Calculated properties

AlNaH4 (Cmcm, no. 63) by r2SCAN (remark: without LO-TO splitting) -> highest Γ-point phonon frequency 1873 cm-1; vs experiment: AlNaH4 (I41/a): highest zone-centre phonon 1762 cm⁻¹ (Raman)
Hg2Te2Se3S (Cm, no. 8) by CAM-B3LYP+SOC -> calculated energy gap 3.38 eV
CoYLa (Immm, no. 71), -0.8% strain applied along the [100] axis by r2SCAN -> electronic density of states near the Fermi level (within about 0.2 eV) 0.818 states/eV per atom, E_strain 0.354 meV/atom, applied uniaxial stress (σ > 0 for tension) -0.626 GPa
Ca6Sn2NF (Fm-3m) by r2SCAN -> ΔEf -1.44 eV per atom
Pt2TiS2Se4 (P3m1, no. 156), pressurized to 2 GPa by rVV10 -> volume per atom 20.6 A^3/atom
Zr2Si (P-62m, no. 189) by r2SCAN -> intrinsic resistivity at 300 K 42.1 uOhm cm; vs experiment: Zr2Si (tetragonal, I4/mcm): resistivity 49.4 μΩ cm
Ba3As2Sb (P-62m, no. 189) by r2SCAN (remark: without LO-TO splitting) -> highest Γ-point phonon frequency 196 cm-1
AlLa2SrN (P4/mmm, no. 123) by MACE-MPA-0 (machine-learned potential) -> ΔEf -0.66 eV per atom